Calculated properties

[GGA-PBE] CrPTi [P-62m, no. 189]: lattice parameter a = 6.405 angstrom, lattice parameter c = 3.241 angstrom, density ρ = 5.661 g cm⁻³, nearest-neighbor distance averaged over all atoms = 2.404 angstrom, shortest nearest-neighbor distance = 2.295 angstrom [expt.: a = 6.4, c = 3.29 Å (diffraction)]
[GGA-PBE] InGa2Al3N6 [P1], Si substituting for Ga (site 2 of 2), 1 in 4: lattice parameter a = 3.196 angstrom, b-axis lattice constant = 5.193 angstrom, lattice parameter c = 8.623 angstrom, average distance from the impurity site to the 4 nearest atoms = 1.793 angstrom, ΔV_atom/V_atom = -0.885 %